DFT results

Formula  Symmetry  Case  Theory  Remark  Result  measured
BaH2Cu3V2O10  C2/m  -  PBEsol  -  mean atomic volume 12 Å3/atom  volume 11.64 Å³/atom (diffraction)
GaSe  -  sheet, -1.5% uniaxial strain in its plane, at right angles to a shortest lattice vector  HSE06@PBE  -  computed electronic band gap 2.7 eV  -
InGa₅Te₅Se  -  ultrathin sheet, biaxially strained in plane by +1.5%  HSE06@PBE  doubtful  valence band maximum below the vacuum level 5.7 eV  -
In₂B₃N₅  Fmm2, #42  under 1 GPa pressure  rev-vdW-DF2  -  mean atomic volume 11 Å3/atom  -
NaCrO2  C2/m  -  PBEsol  -  mean distance between the chromium site and the 6 closest atoms 2.003 Å  -
AlB₃P₄  Imm2, #44  -  PBE+D3(BJ)  -  mean atomic volume 17 Å3/atom  -
WMo₃Se₄Te₄  P6̄m2, #187  biaxially strained by +1% in the (0001) plane  rev-vdW-DF2  -  mean atomic volume 23 Å3/atom  -
Bi₂Te₂Se  -  ultrathin sheet, biaxially strained in plane by +2%  PBE  doubtful  valence band maximum below the vacuum level 6.0 eV  -